Simulation summary

As measured, Sn (Fd-3m) has a volume of 34.19 Å³/atom (diffraction). r²SCAN gives alpha-Sn (space group Fd-3m) a cell volume per atom of 35.4 Å3/atom.
mBJ predicts that Fe1 Na1 O6 Y2 (space group R-3, rhombohedral) (under uniaxial strain of +1.5% in the [0001] direction) has a calculated VBM–CBM gap of 1.86 eV.